First-principles data

Formula, Symmetry, Case, Method, Remark, Result, measured
UFe2Si2, I4/mmm, -, PBEsol+SOC, -, calculated E_gap 0.00 eV, "band gap 0 eV (ThCr2Si2 type, a metal, no gap)"
Au1 Ca1 Ga1 La1, #129, -, r2SCAN, -, density of states within about 0.4 eV of the Fermi energy 0.694 states/eV per atom, -
C1 Si13, #44, at 10 gigapascals, r2SCAN, -, volume per atom 17.0 Å^3/atom, -
O6 Pb1 Si1 Te1, #188, -, DSH, -, calculated E_gap 4.94 eV, -
IrF4, Fdd2, -, LDA, doubtful: the smearing may have much effect on the result, maximum spin magnetic moment on a single atom 0.686 μB, -
Li2 Se2 Sr1, #164, -, WC, -, Debye temperature derived from elastic moduli 309.8 K, -
K2Pt4SeS5, Cm, on the lattice of Rb2Pt4SeS5, HSE06, -, calculated E_gap 2.14 eV, -
Fe4 Mn4 Pt1, #139, -, mBEEF, -, density of states within about 0.2 eV of the Fermi energy 0.532 states/eV per atom; spin polarization near the Fermi level -41.54 %; maximum spin magnetic moment on a single atom 3.811 μB, -
Fe1 Ni2 Pt3, #2, "chemically ordered, P-1", r2SCAN+rVV10, doubtful: it includes the strain energy of another functional's geometry, ΔE relative to the C2/m configuration -16.81 meV atom⁻¹, -
Al3 Ba1 Cu6 Eu2, #12, +3.6% isotropic strain within the (010) plane, PBEsol, -, volume per atom 21.2 Å^3/atom, -
La2Pd4GaAl3, P-4m2, -1.2% uniaxial strain along [001], PET-OMAD-S (machine-learned potential), -, volume per atom 19.2 Å^3/atom, -
burnt lime, -, -, DD-RSH-CAM, -, median energy of optical transitions 12.78 eV, -
S2 Se2 Te2 Zr3, #164, "P-3m1-type order, 0% pairs of dissimilar atoms", TM, doubtful: it includes the strain energy of another functional's geometry, energy relative to the P3m1 ordering with 33% unlike pairs -3.519 meV atom⁻¹, -
Ag1 Al3 Hg4, #123, -, PBEsol, -, volume per atom 19.4 Å^3/atom, -
Al5 Co2, #194, "+1.6% equibiaxial strain in (11-20), other strain components zero", PBEsol, -, "density of states within about 0.4 eV of the Fermi energy 0.295 states/eV per atom; strain energy 6.702 meV atom⁻¹; average in-plane normal stress (+ tensile, − compressive) 4.838 GPa", -
K2MoOCl5, I4mm, -3% uniaxial strain along [100], HSE06, -, calculated E_gap 2.50 eV, -
C16H10HgN4O2, #2, -, r2SCAN+D3(BJ), -, volume per atom 10.2 Å^3/atom, "volume 10.44 Å³/atom (85 K, diffraction)"
Sc2Cr2CSi2, C2/m, -, PBEsol+DMFT, -, max. long-lived d moment (PM state) 0.175 μB; max. instantaneous d moment 1.913 μB; m*/m_band 1.183, -
YIn4, P21/m, -, r2SCAN, -, volume per atom 25.0 Å^3/atom, -
HfPtO4, I41md, -, r2SCAN, -, calculated E_gap 1.43 eV, -
Cu2CoGaSe4, I-42m, -, r2SCAN, -, calculated E_gap 0.00 eV, -
Ga3 In2 P2 Sb3, #160, -, PET-MAD-S 1.6 (machine-learned potential), -, E_form -0.24 eV/atom, -
Bi3 Li4 Sb1 Sr4, #107, -, evGW0@r2SCAN, "doubtful: differences from other cells or methods may come from unequal k-meshes, smearings or other settings", calculated E_gap 1.38 eV, -
Ba2GaBi2, Cmc21, -, PET-MAD-S 1.6 (machine-learned potential), -, isotropic shear modulus μ (Hill approximation) 9.29 GPa; Hill Young's modulus EH 24.94 GPa; ν_VRH 0.342; aggregate compressional wave velocity VP 2.481 km s⁻¹; vt (polycrystal) 1.216 km s⁻¹; Debye temperature derived from elastic moduli 118.6 K, -
BaNiO3-type barium titanium selenide, -, -, LAK, doubtful: it includes the strain energy of another functional's geometry, E_form -1.64 eV/atom, -
Cu2 Mg1 S1 Si1 Te3, #7, -, mBJ, -, median energy of optical transitions 4.773 eV, -
Cu1 Os4 V5, #123, -, PET-OMat-S (machine-learned potential), -, E_form -0.17 eV/atom, -
Al2 Ti1, #59, -0.75% isotropic strain within the (001) plane, PET-OMAD-S (machine-learned potential), -, "strain energy 1.048 meV atom⁻¹; average in-plane normal stress (+ tensile, − compressive) -1.379 GPa", -
Ag2 B1, #194, -, r2SCAN-L, -, calculated E_gap 0.00 eV, -
Se2 Sn4 Te3 Zn1, #160, -, r2SCAN, -, calculated E_gap 0.25 eV, -
Ga2 Y3 Zn1, #139, +3% isotropic strain within the (001) plane, PBEsol, -, "density of states within about 0.4 eV of the Fermi energy 0.627 states/eV per atom; strain energy 11.77 meV atom⁻¹; average in-plane normal stress (+ tensile, − compressive) 2.987 GPa", -
AuCuIn2, P-6m2, -, PBEsol, -, volume per atom 18.9 Å^3/atom, -